crystal	space group	experiment	functional	remark	energy of formation [eV per atom]
spinel CdFe2O4	-	formation enthalpy = -1065 kJ/mol (298 K)	vdW-DF2	-	-1.41
vacancy-ordered double perovskite Cs2SnBr6	-	-	DFT (LDA)	-	-1.27
thenardite (Na2SO4)	Fddd, No. 70	formation enthalpy = -1387.1 kJ/mol (298.15 K)	revPBE	-	-1.67
UB2	P6/mmm, No. 191	formation enthalpy = -161.6 kJ/mol (298 K)	DFT-PBE	-	-0.60
stannite Cu2CdSnSe4	I-42m	-	vdW-DF-cx	-	-0.31
karelianite (V2O3)	-	formation enthalpy = -1226 kJ/mol (298 K)	optB86b-vdW	-	-2.47
D024 HfPd3	-	formation enthalpy = -354 kJ/mol (powder, direct synthesis calorimetry)	BEEF-vdW, with its ensemble's spread	-	-0.83
Li2In2GeSe6	Cc, No. 9	-	DFT-PBE	-	-0.70
PbBiO2Cl	Cmcm, No. 63	-	BLYP	-	-1.30
2H-WSe2	-	formation enthalpy = -190.2 kJ/mol (298.15 K, third-law evaluation of vapour pressures at 1173-1423 K, uncertainty 10 kJ/mol, Knudsen effusion)	vdW-DF-cx	-	-0.56
1T-NiTe2	P-3m1	formation enthalpy = -21 kcal/mol (298 K)	r2SCAN+D3	-	-0.25
NaYbS2	R-3m, No. 166	-	HSE06, corrected for spin-orbit coupling	-	-1.87
K3Cr2P3S12	P2_1/c, No. 14	-	PBE+U	it relaxed far from the starting structure	-0.75
alpha-Bi2Te3	-	formation enthalpy = -77.4 kJ/mol (298 K)	vdW-DF2	-	-0.21
inverse Heusler Fe2CoSi	F-43m	-	r2SCANh	-	-0.24
spinel MgCr2O4	-	formation enthalpy = -1771.1 kJ/mol, or -2.6223 eV/atom (spinel, 298 K)	DFT-PBE	-	-2.22
layered LiCoO2	R-3m, No. 166	formation enthalpy = -678.1 kJ/mol, or -1.757 eV/atom (powder, 298 K, high-temperature oxide melt drop solution calorimetry)	PBE0	-	-1.72
monoclinic Bi3FeMo2O12	-	-	r2SCAN+rVV10, corrected for spin-orbit coupling	-	-1.74
K2O2	Cmce	formation enthalpy = -496 kJ/mol (298 K)	rVV10	-	-1.25
Tl3VS4	I-43m, No. 217	-	HSE06, corrected for spin-orbit coupling	-	-0.61
chalcopyrite CuAlSe2	I-42d	-	optB88-vdW	-	-0.68
Tl3CuNb2Se12	P2_1/c, No. 14	-	SCAN	-	-0.51
LiSrAl3N4	P-1, No. 2	-	DFT-PBE	-	-1.14
Li2PbGeS4	I-42m	-	DFT-PBEsol	-	-0.83
monoclinic Ag2Te	-	formation enthalpy = -36 kJ/mol, or -0.124 eV/atom (298.15 K)	HSE06, corrected for spin-orbit coupling	-	-0.15
PbVO2(SeO3)F	Pbca, No. 61	-	vdW-DF-cx	-	-1.77
EuIr2Si2	I4/mmm, No. 139	-	r2SCAN0	-	-1.14
D03 Fe3Ga	Fm-3m, No. 225	-	revPBE+D3	-	-0.14
B1 BaO	-	formation enthalpy = -548 kJ/mol (298.15 K)	rVV10	-	-2.77
hexagonal Pr2O3	-	formation enthalpy = -1810 kJ/mol, or -3.752 eV/atom (powder, 298.15 K, assessed solution calorimetry)	BEEF-vdW	-	-3.32
brucite Mg(OH)2	P-3m1	formation enthalpy = -924.5 kJ/mol, or -1.9164 eV/atom (brucite, 298 K, calorimetry)	DFT-PBEsol	-	-1.80
K2AgVS4	Fddd	-	optB88-vdW	-	-1.06